Computed values

Crystal & Symmetry & System & Functional & Remark & Result & measured \\
\hline
HgPbO3 & R-3 & - & MACE-MPA-0 (machine-learned potential) & - & Hill shear modulus 14.14 GPa; aggregate Young's modulus Y (VRH) 40.38 GPa; elastic stiffness constant C11 169.7 GPa; elastic stiffness constant C12 99.57 GPa; elastic stiffness constant C13 60.03 GPa; elastic stiffness constant C33 105.4 GPa & - \\
TiNbNi2Zn2 & - & (10-10) film, approx. thickness 15 Å, Pd instead of the outermost Ni & hybrid DFT (HSE06) & - & calculated band-gap energy 0.00 eV & - \\
hexagonal ScMn3Rh3P4 & No. 187 & - & DFT (r2SCAN) & - & electronic density of states near the Fermi level (within about 0.4 eV) 0.504 states/eV per atom; spin polarisation in the vicinity of the Fermi level -14.74 %; highest spin magnetic moment among all atomic sites 2.417 μB & - \\
gamma′-Ni3Al & - & neutral C interstitial, 32 atoms per supercell & DFT (r2SCAN) & - & electronic density of states near the Fermi level (within about 0.4 eV) 0.650 states/eV per atom; spin polarisation in the vicinity of the Fermi level -31.58 %; total magnetic moment per cell 3.401 μB; highest spin magnetic moment among all atomic sites 0.213 μB & - \\
orthorhombic ordered In0.5Ga0.5N & No. 38 & Zn dopant on an In site (site 2 of 3), 1 out of 8 & DFT (PBEsol) & - & calculated largest energy gap near the Fermi level 0.368 eV; calculated E_gap (HOMO-LUMO) 0.000 eV & In0.5Ga0.5N (alloy, wurtzite, P63mc): band gap 1.75 eV (film, 295 K, optical absorption) \\
orthorhombic ordered MgS0.25Te0.75 & No. 25 & P dopant on a S site, 1 out of 4 & r2SCAN+D3(BJ)-ATM & - & total magnetic moment per cell 1 μB; highest spin magnetic moment among all atomic sites 0.482 μB & - \\
orthorhombic SrPdZn & No. 62 & - & DFT (PBEsol) & - & electronic density of states near the Fermi level (within about 0.4 eV) 0.408 states/eV per atom; Hill shear modulus 24.89 GPa; aggregate Young's modulus Y (VRH) 65.83 GPa; Voigt-Reuss-Hill Poisson ratio ν_VRH 0.322; longitudinal wave velocity of the polycrystalline aggregate 3.772 km/s; S-wave velocity of the polycrystalline material 1.931 km/s & - \\
tetragonal Sr5Ge2Si & No. 140 & Ga dopant on a Si site, 1 out of 4 & DFT (r2SCAN) & - & electronic density of states near the Fermi level (within about 0.4 eV) 0.579 states/eV per atom & - \\
tetragonal YMnPdSi2 & No. 119 & - & DFT (PBEsol) & - & calculated band-gap energy 0.00 eV & - \\
orthorhombic Mg3SiGe & No. 26 & - & hybrid DFT (HSE06) & doubtful: it includes the strain energy of another functional's geometry & E_f -0.09 eV per atom & - \\
PdAu7 & Fm-3m & Cd substituting for Pd, 1 in 4 & optPBE-vdW & - & ΔE_sub -0.12 eV & - \\
tetragonal Al6PAs5 & No. 115 & neutral antisite As on the Al sublattice (site 2 of 3), 48-atom cell, chemical potentials of the pure elements & hybrid DFT (HSE06) & doubtful: it includes the strain energy of another functional's geometry & E_f 2.84 eV & - \\
RhAlCl6 & - & Co dopant on a Rh site in a sheet, 1 out of 4 & DFT (r2SCAN) & - & calculated largest energy gap near the Fermi level 1.791 eV; calculated E_gap (HOMO-LUMO) 1.791 eV & - \\
cubic Ba2ZrMnO6 & No. 225 & - & mBJ & not the ground state; doubtful & hole effective mass (harmonic mean over directions) 1.337 m_0 & - \\
Y2Co4GaGe3 & C222 & Sn substituting for Ge (4-fold site), 1 in 9 & DFT (LDA) & - & electronic density of states near the Fermi level (within about 0.4 eV) 0.808 states/eV per atom & - \\
Te & Pm-3m & - & MS2 & - & electronic density of states near the Fermi level (within about 0.2 eV) 0.588 states/eV per atom; average band velocity magnitude at E_F 15.29 10⁵ m/s & - \\
Ga2Al5As2Sb5 & R3m & neutral Al-on-Sb antisite (site 2 of 5), 42-atom cell, from the pure elements & DFT (r2SCAN) & - & E_f 2.71 eV & - \\
rhombohedral LiRuO3 (11-20) & No. 167 & 5.1 Å slab & hybrid DFT (HSE06) & - & work function 5.74 eV & - \\
trigonal Nb2CN & No. 156 & - & mBEEF & - & electronic density of states near the Fermi level (within about 0.4 eV) 0.381 states/eV per atom & - \\
tetragonal Zr4NbPd3 & No. 123 & - & r2SCAN+D3(BJ) & - & cell volume per atom 18.6 Å^3/atom & - \\
cubic CoSe2 (001) & No. 227 & 9.6 Å slab & DFT (PBEsol) & - & mean NN distance 2.277 Å; z_max − z_min of the slab's atomic positions 7.197 Å; separation of the closest pair of atoms 2.194 Å & - \\
rhombohedral Y8FeSb3Te4 & No. 166 & - & DFT (PBEsol) & - & E_f -1.09 eV per atom & - \\
LaNiCu2 & P-1 & - & MACE-MPA-0 (machine-learned potential) & doubtful: it relaxed to a cell whose proportions differ from the given one's by over 8%; without LO-TO splitting & highest Γ-point phonon frequency 185 cm-1 & - \\
tetragonal Mg4Ag3In & No. 123 & neutral Ag-site vacancy (site 2 of 3), 64-atom cell, chemical potentials of the pure elements & PET-MAD-S 1.6 (machine-learned potential) & - & E_f 0.69 eV & - \\